Simulation summary

Compound & Symmetry & experiment & Theory & Result \\
\hline
K$_{3}$TlY$_{2}$O$_{6}$ & No. 12 & - & r2SCAN shifted to the HSE06 gap & refractive index at 589 nm (perpendicular to the ab plane) 1.90; refractive index at 589 nm (along b) 2.03; refractive index at 589 nm (along a) 2.03 \\
BiSe$_{2}$ & No. 1 & - & r2SCAN shifted to the HSE06 gap + SOC & refractive index at 589 nm (at 3° from a) 4.01; refractive index at 589 nm (at 26° from c) 4.27; refractive index at 589 nm (at 43° from b) 4.95 \\
C$_{8}$H$_{12}$BrN$_{3}$O$_{3}$S & No. 4 & - & r2SCAN+rVV10 shifted to the HSE06 gap & refractive index at 589 nm (at 51° from c) 1.66; refractive index at 589 nm (along b) 1.83; refractive index at 589 nm (at 37° from a) 1.91 \\
KAuPuSe$_{3}$ & No. 63 & - & r2SCAN+rVV10 shifted to the HSE06 gap & refractive index at 589 nm (along a) 2.54; refractive index at 589 nm (along b) 2.74; refractive index at 589 nm (along c) 1.42 \\
Bi$_{2}$OSF$_{2}$ & No. 26 & - & r2SCAN+rVV10 shifted to the HSE06 gap & refractive index at 589 nm (along a) 2.66; refractive index at 589 nm (along b) 2.48; refractive index at 589 nm (along c) 2.59 \\
NH4CdCl3 & Pnma & refractive index = 1.711 (powder, at 589 nm, least principal value, grain immersion in white light) & r2SCAN+rVV10 shifted to the HSE06 gap & refractive index at 589 nm (along a) 1.78; refractive index at 589 nm (along b) 1.80; refractive index at 589 nm (along c) 1.79 \\
Ge3As2P & C2/m & - & r2SCAN+rVV10 shifted to the HSE06 gap & refractive index at 589 nm (perpendicular to the bc plane) 4.07; refractive index at 589 nm (along b) 4.19; refractive index at 589 nm (along c) 4.49 \\
Ca$_{2}$ScInO$_{5}$ & No. 36 & - & r2SCAN shifted to the HSE06 gap & refractive index at 589 nm (along a) 1.96; refractive index at 589 nm (along b) 1.94; refractive index at 589 nm (along c) 1.93 \\
CuIrF6 & P-1 & - & r2SCAN shifted to the HSE06 gap & refractive index at 589 nm (at 39° from a) 2.75; refractive index at 589 nm (at 40° from c) 3.06; refractive index at 589 nm (nearly perpendicular to the ac plane) 4.40 \\
NaCoHfS$_{3}$ & No. 11 & - & r2SCAN shifted to the HSE06 gap & refractive index at 589 nm (along b) 2.20; refractive index at 589 nm (at 25° from c) 2.47; refractive index at 589 nm (at 43° from a) 2.81 \\
MgFe$_{4}$(PO$_{4}$)$_{4}$ & No. 1 & - & r2SCAN+U shifted to the HSE06 gap & refractive index at 589 nm (at 41° from a) 1.66; refractive index at 589 nm (nearly perpendicular to the ac plane) 1.69; refractive index at 589 nm (at 36° from c) 1.75 \\
LiAt & No. 186 & - & r2SCAN+rVV10 shifted to the HSE06 gap & refractive index at 589 nm (across c) 1.97; refractive index at 589 nm (along c) 1.98 \\
AcInO3 & Pnma & - & r2SCAN shifted to the HSE06 gap & refractive index at 589 nm (along a) 2.07; refractive index at 589 nm (along b) 2.06; refractive index at 589 nm (along c) 2.08 \\
C$_{12}$H$_{16}$Cl$_{4}$N$_{2}$O$_{6}$Pd & No. 2 & - & r2SCAN+rVV10 shifted to the HSE06 gap & refractive index at 589 nm (at 44° from c) 1.61; refractive index at 589 nm (at 31° from a) 1.94; refractive index at 589 nm (at 18° from b) 1.96 \\
KGaThCl$_{6}$ & No. 163 & - & r2SCAN+rVV10 shifted to the HSE06 gap & refractive index at 589 nm (across c) 1.82; refractive index at 589 nm (along c) 1.78 \\
CsCuZn$_{2}$Cl$_{6}$ & No. 15 & - & r2SCAN+rVV10 shifted to the HSE06 gap & refractive index at 589 nm (along b) 1.68; refractive index at 589 nm (at 22° from c) 1.69; refractive index at 589 nm (at 28° from a) 1.71 \\
NaMgIrO$_{4}$ & No. 74 & - & r2SCAN shifted to the HSE06 gap & refractive index at 589 nm (along a) 2.06; refractive index at 589 nm (along b) 2.49; refractive index at 589 nm (along c) 2.71 \\
Ba$_{2}$SrUO$_{6}$ & No. 148 & - & r2SCAN shifted to the HSE06 gap + SOC & refractive index at 589 nm (across c) 1.97; refractive index at 589 nm (along c) 1.94 \\
PbLaO2Cl & P21/m & - & r2SCAN shifted to the HSE06 gap & refractive index at 589 nm (nearly perpendicular to the bc plane) 2.00; refractive index at 589 nm (at 5° from c) 2.06; refractive index at 589 nm (along b) 2.07 \\
Ag$_{2}$GeTeS$_{2}$ & No. 44 & - & r2SCAN+rVV10 shifted to the HSE06 gap & refractive index at 589 nm (along a) 3.59; refractive index at 589 nm (along b) 3.02; refractive index at 589 nm (along c) 3.13 \\
AgPtPS2 & Cmc21 & - & r2SCAN shifted to the HSE06 gap & refractive index at 589 nm (along a) 3.79; refractive index at 589 nm (along b) 4.32; refractive index at 589 nm (along c) 3.60 \\
CaY$_{2}$F$_{8}$ & No. 8 & - & r2SCAN shifted to the HSE06 gap & refractive index at 589 nm (at 28° from c) 1.51; refractive index at 589 nm (at 13° from a) 1.53; refractive index at 589 nm (along b) 1.55 \\
KCaMnCl$_{5}$ & No. 15 & - & r2SCAN+U+rVV10 shifted to the HSE06 gap & refractive index at 589 nm (nearly perpendicular to the bc plane) 1.64; refractive index at 589 nm (along b) 1.65; refractive index at 589 nm (at 6° from c) 1.66 \\
BaCa$_{2}$WN$_{4}$ & No. 61 & - & r2SCAN shifted to the HSE06 gap & refractive index at 589 nm (along a) 2.38; refractive index at 589 nm (along b) 2.42; refractive index at 589 nm (along c) 2.40 \\
AgGeSbO$_{5}$ & No. 15 & - & r2SCAN shifted to the HSE06 gap & refractive index at 589 nm (at 7° from c) 1.93; refractive index at 589 nm (along b) 1.97; refractive index at 589 nm (nearly perpendicular to the bc plane) 1.97 \\
Bi4O7 & P-1 & - & r2SCAN shifted to the HSE06 gap & refractive index at 589 nm (at 36° from a) 2.51; refractive index at 589 nm (at 59° from b) 2.59; refractive index at 589 nm (at 34° from c) 2.63 \\
AgPbOBr & No. 129 & - & r2SCAN+rVV10 shifted to the HSE06 gap & refractive index at 589 nm (across c) 2.24; refractive index at 589 nm (along c) 2.00 \\
BaBiO2F & P21/m & - & r2SCAN shifted to the HSE06 gap & refractive index at 589 nm (at 43° from a) 1.82; refractive index at 589 nm (at 15° from c) 1.93; refractive index at 589 nm (along b) 1.95 \\
K$_{2}$Co(CO$_{3}$)$_{2}$·4H$_{2}$O & No. 14 & - & r2SCAN+U+rVV10 shifted to the HSE06 gap & refractive index at 589 nm (nearly perpendicular to the bc plane) 1.54; refractive index at 589 nm (along b) 1.57; refractive index at 589 nm (at 5° from c) 1.60 \\
CuScW2O8 & C2/c & - & r2SCAN shifted to the HSE06 gap & refractive index at 589 nm (at 33° from c) 3.03; refractive index at 589 nm (along b) 3.19; refractive index at 589 nm (at 34° from a) 3.77 \\
Y3ScC2S2 & P3m1 & - & r2SCAN shifted to the HSE06 gap & refractive index at 589 nm (across c) 3.23; refractive index at 589 nm (along c) 3.58 \\
HgPdSe2 & C2/m & - & r2SCAN+rVV10 shifted to the HSE06 gap & refractive index at 589 nm (at 4° from a) 4.23; refractive index at 589 nm (along b) 4.35; refractive index at 589 nm (nearly perpendicular to the ab plane) 5.36 \\